DFT results

| Crystal | Symmetry | Method | Result | measured |
|---|---|---|---|---|
| C20H16Br2 | P-1 | rVV10 | volume 10.2 Å^3/atom | volume = 10.60 Å³/atom (133 K, diffraction) |
| As2S2Se | R-3m | r2SCAN+D3(BJ) | hole conductivity effective mass (directional harmonic mean) 0.450 mₑ | - |